Computed values

Co6Mg3Al2Si (space group Immm), at 1.5 GPa by r²SCAN-L => calculated bandgap energy 0.00 eV
MnRhAs (space group P-62m), spins parallel by rMS-RPBEl => cell volume per atom 14.7 Å³ per atom; vs experimental value: MnRhAs (P-62m): volume = 15.02 Å³/atom (diffraction)